Simulation summary

Crystal	Space group	Case	Functional	Remark	Cell volume per atom [Å^3/atom]	experiment
monoclinic AsSe₂	C2/m	at 8 GPa	rev-vdW-DF2	-	20.0	-
cubic ZnPd₂Mg	Pm-3m	-	DFT-r2SCAN	-	14.7	-
Mo8Zn	I4/mmm	-	DFT-PBEsol	-	15.2	-
monoclinic Sn₄CuAg₄Au	Pm	at 4 GPa	PET-OMat-S (machine-learned potential)	-	20.8	-
rhombohedral IrLu₃O₆	R-3	-	DFT-PBEsol	-	13.0	-
Tb3Ga5O12	Ia-3d	-	DFT-PBEsol	-	11.6	-
trigonal Ge₄Si₅C₃	P3m1	+0.8% biaxial strain in the (0001) plane	GFN1-xTB (tight binding)	-	17.5	-
Co4PdPt3	Cm	-	PET-OMat-S (machine-learned potential)	-	13.4	-
orthorhombic AlB₃N₂As₂	Pmm2	-	PET-MAD-S 1.6+D3(BJ) (machine-learned potential)	-	14.4	-
rhombohedral Al₆InSb₇	R3	-	DFT-PBEsol	-	30.0	-
rhombohedral MoTiHfS₆	R3	-	r2SCAN+rVV10	-	20.0	-
orthorhombic sulfur dioxide	Aea2	+1.6% uniaxial strain along [100]	HSE06+D3	doubtful: two programs disagree under rev-vdW-DF2	19.1	unstrained SO2 (Aea2): volume 18.45 Å³/atom (143 K, diffraction)
orthorhombic GaIn₅As₃Sb₃	Pmm2	+1.5% biaxial strain in the (100) plane	DFT-r2SCAN	-	31.4	-
Li5AsO5	C2/m	-	DFT-HSE06	-	8.6	-
monoclinic SnZrSr₂O₆	C2/m	-	rigid-ion Morse (force field)	-	13.7	-
hexagonal niobium disulfide	P-6m2	at 1 GPa	rev-vdW-DF2	-	20.2	-
L12 PdCu3	Pm-3m	-2% uniaxial strain along [001]	DFT-PBEsol	-	12.2	unstrained PdCu3 (Pm-3m): volume 12.56 Å³/atom (diffraction)
orthorhombic PtCoFe₂La₂B₄	C222	-0.75% uniaxial strain along [001]	DFT-PBEsol	-	13.6	-
chalcopyrite copper gallium telluride	-	-	DFT-PBEsol	-	26.8	-
rhombohedral Ni₂CoRuSi₈	R-3m	-1% uniaxial strain along [1-100]	MACE-MPA-0 (machine-learned potential)	-	13.7	-
monoclinic KSbI₄	C2/m	+0.75% biaxial strain in the (100) plane	MACE-MPA-0+D3(BJ) (machine-learned potential)	-	43.5	-
orthorhombic Na₃BrI₂	Imm2	-	DFT-r2SCAN	-	40.9	-
tetragonal MnBa₂TeO₆	P4/mmm	P4/mmm order with 33% unlike pairs	DFT-PBEsol	-	13.5	MnBa2TeO6 (Fm-3m): volume 13.82 Å³/atom (2 K, diffraction)
pyrochlore gadolinium stannate	-	-	rigid-ion Morse (force field)	-	13.4	-